Computed values

[DFT-PBEsol] PbCr7 (#139) (remark: doubtful): mean atomic volume = 12.9 Å^3/atom
[DFT-r2SCAN] BiInSe2 (R-3m): mean atomic volume = 28.7 Å^3/atom
[MEAM (force field)] Al2Co3 (#123), +0.5% biaxial strain in the (001) plane: mean atomic volume = 11.6 Å^3/atom
[DFT-HSE06] Be3MgSe4 (#215), +3% biaxial strain in the (001) plane: mean atomic volume = 19.8 Å^3/atom
[DFT-HSE06] bismuth-IV, -3% uniaxial strain along [010]: mean atomic volume = 31.2 Å^3/atom [experiment: unstrained Bi (R-3m): volume 35.38 Å³/atom (diffraction)]
[MACE-MPA-0 (machine-learned potential)] Al4PtCo3 (#229): mean atomic volume = 12.4 Å^3/atom
[DFT-HSE06] Fr2NiF6 (Fm-3m): mean atomic volume = 21.6 Å^3/atom
[DFT-HSE06] wolframite-type magnesium tungsten oxide, -0.5% biaxial strain in the (001) plane: mean atomic volume = 10.9 Å^3/atom [experiment: unstrained MgWO4 (P2/c): volume 11.00 Å³/atom (diffraction)]